First-principles data

compound & space group & case & functional & remark & result & lab value \\
\hline
orthorhombic ScWN$_3$ & Pmc2$_1$, no. 26 & - & PBEsol & - & longitudinal speed of sound in a polycrystal 6.041 km/s; transverse speed of sound in a polycrystal 3.007 km/s; elastic Debye temperature 442.3 K & - \\
tetragonal FeSnAl & I4mm, no. 107 & on the lattice of FeGaAl & PBEsol & - & density of states within about 0.2 eV of the Fermi level 0.476 states/eV per atom; mean Fermi velocity 2.902 10⁵ m/s; spin polarisation near the Fermi level -22.24 %; largest spin moment on one atom 0.822 μB & - \\
monoclinic Hf$_3$PtS$_6$Se$_2$ & C2/m, no. 12 & - & r²SCAN+rVV10 & - & volume 22.0 Å³/atom & - \\
cubic LiPtNiGa & F$\bar{4}$3m, no. 216 & - & RPA@r²SCAN & doubtful: it includes the strain energy of another functional's geometry & formation energy -0.57 eV/atom & - \\
tetragonal CuSO$_4$ & I$\bar{4}$, no. 82 & - & MACE-MPA-0 (machine-learned potential) & doubtful: it relaxed to a cell whose proportions differ from the given one's by over 8% & volume 14.4 Å³/atom & CuSO4 (Pnma): volume = 11.27 Å³/atom (100 K, diffraction) \\
tetragonal SrHg$_2$Ga$_2$ & P4/nmm, no. 129 & - & r2SCAN & - & formation energy -0.37 eV/atom & - \\
trigonal Ga$_4$NP$_3$ & P3m1, no. 156 & +2% uniaxial strain along [1-100], other dimensions held & PBEsol & - & calculated band gap 0.00 eV & - \\
FeSbO4 & I41md & - & HSE06 & doubtful: a missing or small moment may come from starting with too little spin, or none & largest spin moment on one atom 2.859 μB & - \\